| formula | space group | system | functional | result | experiment |
|---|---|---|---|---|---|
| Cs$_{3}$ReO$_{4}$ (cesium rhenium oxide) | I$\bar{4}$2m, #121 | - | GGA-PBEsol | C$_{13}$ 21.56 GPa; C$_{33}$ 25.50 GPa; C$_{44}$ 11.03 GPa; Poisson's ratio (Voigt–Reuss–Hill average) 0.329; longitudinal wave speed c$_{L}$ in a polycrystal 2.744 km/s; transverse sound velocity v$_{t}$ of the polycrystalline aggregate 1.386 km/s | - |
| TlVF6 | R-3m | - | GGA-PBEsol | C$_{13}$ 9.23 GPa; C$_{33}$ 33.66 GPa; C$_{44}$ 4.60 GPa; Poisson's ratio (Voigt–Reuss–Hill average) 0.326; longitudinal wave speed c$_{L}$ in a polycrystal 2.366 km/s; transverse sound velocity v$_{t}$ of the polycrystalline aggregate 1.202 km/s | - |
| La$_{2}$ZnPtO$_{6}$ (lanthanum zinc platinum oxide) | R$\bar{3}$, #148 | - | GGA-PBEsol | C$_{13}$ 121.6 GPa; C$_{33}$ 224.0 GPa; C$_{44}$ 54.78 GPa; Poisson's ratio (Voigt–Reuss–Hill average) 0.361; longitudinal wave speed c$_{L}$ in a polycrystal 5.273 km/s; transverse sound velocity v$_{t}$ of the polycrystalline aggregate 2.457 km/s | - |
| GaAlB$_{2}$N$_{4}$ | R3m, #160 | - | GGA-PBEsol | C$_{13}$ 107.9 GPa; C$_{33}$ 678.2 GPa; C$_{44}$ 114.8 GPa; Poisson's ratio (Voigt–Reuss–Hill average) 0.272; Vickers hardness H$_{V}$ from an empirical formula 20.45 GPa; longitudinal wave speed c$_{L}$ in a polycrystal 9.995 km/s | - |
| In$_{2}$TeSe | P4mm, #99 | - | HSE | C$_{13}$ 23.43 GPa; C$_{33}$ 35.51 GPa; C$_{44}$ 9.13 GPa; Poisson's ratio (Voigt–Reuss–Hill average) 0.309; longitudinal wave speed c$_{L}$ in a polycrystal 3.089 km/s; transverse sound velocity v$_{t}$ of the polycrystalline aggregate 1.625 km/s | - |
| AgCd2GaSe4 | I-42m | - | GGA-PBEsol | C$_{13}$ 49.17 GPa; C$_{33}$ 67.27 GPa; C$_{44}$ 23.23 GPa; Poisson's ratio (Voigt–Reuss–Hill average) 0.363; longitudinal wave speed c$_{L}$ in a polycrystal 3.717 km/s; transverse sound velocity v$_{t}$ of the polycrystalline aggregate 1.722 km/s | - |
| RbInPH | P6$_{3}$mc, #186 | - | GGA-PBEsol | C$_{13}$ 17.39 GPa; C$_{33}$ 38.45 GPa; C$_{44}$ 21.46 GPa; Poisson's ratio (Voigt–Reuss–Hill average) 0.236; longitudinal wave speed c$_{L}$ in a polycrystal 3.893 km/s; transverse sound velocity v$_{t}$ of the polycrystalline aggregate 2.289 km/s | - |
| intermetallic NbPt | P4/mmm, #123 | - | GGA-PBEsol | C$_{13}$ 185.6 GPa; C$_{33}$ 434.9 GPa; C$_{44}$ 168.5 GPa; Poisson's ratio (Voigt–Reuss–Hill average) 0.286; longitudinal wave speed c$_{L}$ in a polycrystal 5.316 km/s; transverse sound velocity v$_{t}$ of the polycrystalline aggregate 2.908 km/s | - |
| Rb2AuCl | P4/mmm | - | GGA-PBEsol | C$_{13}$ 10.36 GPa; C$_{33}$ 37.50 GPa; C$_{44}$ 10.26 GPa; Poisson's ratio (Voigt–Reuss–Hill average) 0.251; longitudinal wave speed c$_{L}$ in a polycrystal 2.444 km/s; transverse sound velocity v$_{t}$ of the polycrystalline aggregate 1.409 km/s | - |
| zinc metastannate | R32, #155 | - | GGA-PBEsol | C$_{13}$ 110.7 GPa; C$_{33}$ 248.0 GPa; C$_{44}$ 52.55 GPa; Poisson's ratio (Voigt–Reuss–Hill average) 0.352; longitudinal wave speed c$_{L}$ in a polycrystal 6.023 km/s; transverse sound velocity v$_{t}$ of the polycrystalline aggregate 2.880 km/s | - |
| YCuP (yttrium copper phosphide) | P$\bar{6}$m2, #187 | - | GGA-PBEsol | C$_{13}$ 59.94 GPa; C$_{33}$ 177.5 GPa; C$_{44}$ 83.49 GPa; ħω_p (directional average) 4.112 eV; bare in-plane plasma frequency ω$_{p}$,ab 4.201 eV; intraband plasma energy for polarisation parallel to the c axis 3.929 eV | - |
| intermetallic Sc$_{2}$ZrGa | P4/mmm, #123 | - | GGA-PBEsol | C$_{13}$ 66.83 GPa; C$_{33}$ 102.4 GPa; C$_{44}$ 76.38 GPa; ħω_p (directional average) 3.847 eV; bare in-plane plasma frequency ω$_{p}$,ab 4.211 eV; product of resistivity and electron mean free path, averaged over directions 12.12 10⁻¹⁶ Ω m² | - |
| Ba3Mg3Sb2AsH3 | R3 | - | GGA-PBEsol | C$_{13}$ 21.91 GPa; C$_{33}$ 35.10 GPa; C$_{44}$ 32.31 GPa; Poisson's ratio (Voigt–Reuss–Hill average) 0.214; longitudinal wave speed c$_{L}$ in a polycrystal 3.894 km/s; transverse sound velocity v$_{t}$ of the polycrystalline aggregate 2.350 km/s | - |
| AlB$_{4}$N$_{5}$ | R3m, #160 | - | GGA-PBEsol | C$_{13}$ 93.65 GPa; C$_{33}$ 869.3 GPa; C$_{44}$ 178.7 GPa; Poisson's ratio (Voigt–Reuss–Hill average) 0.200; Vickers hardness H$_{V}$ from an empirical formula 36.55 GPa; longitudinal wave speed c$_{L}$ in a polycrystal 13.68 km/s | - |
| Sc$_{2}$N (scandium nitride) | R$\bar{3}$m, #166 | - | HSE | C$_{13}$ 30.32 GPa; C$_{33}$ 209.2 GPa; C$_{44}$ 32.65 GPa; Poisson's ratio (Voigt–Reuss–Hill average) 0.267; longitudinal wave speed c$_{L}$ in a polycrystal 7.211 km/s; transverse sound velocity v$_{t}$ of the polycrystalline aggregate 4.066 km/s | - |
| MgCd$_{4}$Se$_{5}$ (magnesium cadmium selenide) | I$\bar{4}$m2, #119 | - | GGA-PBEsol | C$_{13}$ 45.39 GPa; C$_{33}$ 61.36 GPa; C$_{44}$ 22.27 GPa; Poisson's ratio (Voigt–Reuss–Hill average) 0.365; longitudinal wave speed c$_{L}$ in a polycrystal 3.714 km/s; transverse sound velocity v$_{t}$ of the polycrystalline aggregate 1.713 km/s | - |
| Sr$_{2}$Na$_{2}$NiO$_{2}$Se$_{2}$ | I4/mmm, #139 | - | GGA-PBEsol | C$_{13}$ 34.61 GPa; C$_{33}$ 94.58 GPa; C$_{44}$ 33.72 GPa; Poisson's ratio (Voigt–Reuss–Hill average) 0.273; longitudinal wave speed c$_{L}$ in a polycrystal 4.779 km/s; transverse sound velocity v$_{t}$ of the polycrystalline aggregate 2.671 km/s | - |
| intermetallic Co$_{5}$Ni | P4/mmm, #123 | - | GGA-PBEsol | C$_{13}$ 189.4 GPa; C$_{33}$ 340.3 GPa; C$_{44}$ 168.5 GPa; highest spin magnetic moment among all atomic sites 1.687 μ_B; Poisson's ratio (Voigt–Reuss–Hill average) 0.286; longitudinal wave speed c$_{L}$ in a polycrystal 6.532 km/s | - |
| TiAlC$_{2}$ (titanium aluminum carbide) | P4/mmm, #123 | - | r²SCAN | C$_{13}$ 136.4 GPa; C$_{33}$ 382.2 GPa; C$_{44}$ 98.39 GPa; Poisson's ratio (Voigt–Reuss–Hill average) 0.282; longitudinal wave speed c$_{L}$ in a polycrystal 9.637 km/s; transverse sound velocity v$_{t}$ of the polycrystalline aggregate 5.314 km/s | - |
| copper gallium disulfide | R$\bar{3}$m, #166 | - | GGA-PBEsol | C$_{13}$ 49.09 GPa; C$_{33}$ 296.1 GPa; C$_{44}$ 4.65 GPa; Poisson's ratio (Voigt–Reuss–Hill average) 0.383 | - |
| MgCd$_{2}$HgS$_{4}$ (magnesium cadmium mercury sulfide) | P3m1, #156 | - | GGA-PBEsol | C$_{13}$ 44.07 GPa; C$_{33}$ 90.60 GPa; C$_{44}$ 14.86 GPa; Poisson's ratio (Voigt–Reuss–Hill average) 0.371; longitudinal wave speed c$_{L}$ in a polycrystal 4.087 km/s; transverse sound velocity v$_{t}$ of the polycrystalline aggregate 1.851 km/s | - |
| Al$_{3}$PAs$_{2}$ | P3m1, #156 | - | DFT-LDA | C$_{13}$ 42.89 GPa; C$_{33}$ 155.6 GPa; C$_{44}$ 37.93 GPa; Poisson's ratio (Voigt–Reuss–Hill average) 0.273; Vickers hardness H$_{V}$ from an empirical formula 6.508 GPa; longitudinal wave speed c$_{L}$ in a polycrystal 6.411 km/s | - |
| CaMg$_{5}$As$_{4}$ (calcium magnesium arsenide) | P$\bar{3}$m1, #164 | - | HSE12 | C$_{13}$ 27.36 GPa; C$_{33}$ 97.87 GPa; C$_{44}$ 31.53 GPa; Poisson's ratio (Voigt–Reuss–Hill average) 0.269; longitudinal wave speed c$_{L}$ in a polycrystal 5.332 km/s; transverse sound velocity v$_{t}$ of the polycrystalline aggregate 2.999 km/s | - |
| intermetallic BaAg$_{2}$Sn | R$\bar{3}$m, #166 | - | GGA-PBEsol | C$_{13}$ 21.02 GPa; C$_{33}$ 54.46 GPa; C$_{44}$ 14.73 GPa; ħω_p (directional average) 4.167 eV; bare in-plane plasma frequency ω$_{p}$,ab 4.798 eV; intraband plasma energy for polarisation parallel to the c axis 2.457 eV | - |
| NaGaGeO$_{4}$ | I$\bar{4}$, #82 | - | GGA-PBEsol | C$_{13}$ 38.28 GPa; C$_{33}$ 47.59 GPa; C$_{44}$ 31.58 GPa; Poisson's ratio (Voigt–Reuss–Hill average) 0.291; longitudinal wave speed c$_{L}$ in a polycrystal 4.514 km/s; transverse sound velocity v$_{t}$ of the polycrystalline aggregate 2.449 km/s | - |
| Sr$_{4}$Sb$_{2}$O | I4mm, #107 | - | GGA-PBEsol | C$_{13}$ 25.66 GPa; C$_{33}$ 56.47 GPa; C$_{44}$ 24.85 GPa; Poisson's ratio (Voigt–Reuss–Hill average) 0.234; longitudinal wave speed c$_{L}$ in a polycrystal 4.018 km/s; transverse sound velocity v$_{t}$ of the polycrystalline aggregate 2.369 km/s | - |
| ScGa$_{2}$AlN$_{4}$ (scandium gallium aluminum nitride) | P$\bar{4}$m2, #115 | - | optB88-vdW | C$_{13}$ 134.2 GPa; C$_{33}$ 236.5 GPa; C$_{44}$ 77.67 GPa; Poisson's ratio (Voigt–Reuss–Hill average) 0.313; longitudinal wave speed c$_{L}$ in a polycrystal 7.590 km/s; transverse sound velocity v$_{t}$ of the polycrystalline aggregate 3.957 km/s | - |
| CuAl$_{2}$PS$_{2}$ | I$\bar{4}$m2, #119 | - | GGA-PBEsol | C$_{13}$ 71.66 GPa; C$_{33}$ 118.8 GPa; C$_{44}$ 48.57 GPa; Poisson's ratio (Voigt–Reuss–Hill average) 0.315; longitudinal wave speed c$_{L}$ in a polycrystal 6.685 km/s; transverse sound velocity v$_{t}$ of the polycrystalline aggregate 3.474 km/s | - |
| MgHgZn$_{2}$Te$_{4}$ (magnesium mercury zinc telluride) | I$\bar{4}$2m, #121 | - | GGA-PBEsol | C$_{13}$ 37.01 GPa; C$_{33}$ 61.52 GPa; C$_{44}$ 22.99 GPa; Poisson's ratio (Voigt–Reuss–Hill average) 0.328; longitudinal wave speed c$_{L}$ in a polycrystal 3.381 km/s; transverse sound velocity v$_{t}$ of the polycrystalline aggregate 1.711 km/s | - |
| KLaIn$_{2}$Br$_{6}$ (potassium lanthanum indium bromide) | R3, #146 | - | HSE | C$_{13}$ 7.96 GPa; C$_{33}$ 11.03 GPa; C$_{44}$ 4.26 GPa; Poisson's ratio (Voigt–Reuss–Hill average) 0.367; longitudinal wave speed c$_{L}$ in a polycrystal 2.050 km/s; transverse sound velocity v$_{t}$ of the polycrystalline aggregate 0.939 km/s | - |
| delta′-NbN | P63/mmc | at 2.5 GPa | r²SCAN | C$_{13}$ 171.9 GPa; C$_{33}$ 684.6 GPa; C$_{44}$ 217.0 GPa; Poisson's ratio (Voigt–Reuss–Hill average) 0.238; longitudinal wave speed c$_{L}$ in a polycrystal 8.709 km/s; transverse sound velocity v$_{t}$ of the polycrystalline aggregate 5.103 km/s | NbN (hexagonal epsilon-NbN, P63/mmc) at ambient pressure: Poisson's ratio 0.272 (ceramic, 300 K, ultrasonic interferometry), longitudinal speed of sound 8.77 km/s (ceramic, 300 K, ultrasonic interferometry), transverse speed of sound 4.91 km/s (ceramic, 300 K, ultrasonic interferometry) |
| TiSi$_{2}$C$_{3}$ | P3m1, #156 | - | GGA-PBEsol | C$_{13}$ 98.28 GPa; C$_{33}$ 405.4 GPa; C$_{44}$ 24.74 GPa; Poisson's ratio (Voigt–Reuss–Hill average) 0.339 | - |